Computed values

compound & symmetry & case & functional & remark & result & measured \\
\hline
CoNi3Ge4 & P21/m & face: (2 1 0) & RPBE & on (210) & RPBE potential of zero charge U$_{PZC}$ 0.00 V; double-layer capacitance (RPBE) 16.1 μF/cm² & - \\
Cd2P3Cl & C2/c & - & r²SCAN+rVV10 & - & mean atomic volume 22 Å³/atom & Cd2P3Cl (Cc): volume 22.13 Å³/atom (diffraction) \\
cubic Co$_2$HfGa & Fm$\bar{3}$m & - & r2SCAN meta-GGA & - & mean atomic volume 14 Å³/atom & - \\
CeO$_8$PbV$_2$(100) slab & No. 119 & - & PET-MAD & - & adsorption energy of intact CH$_4$ from a machine-learned potential, with geometries optimized by the same potential -0.58 eV & - \\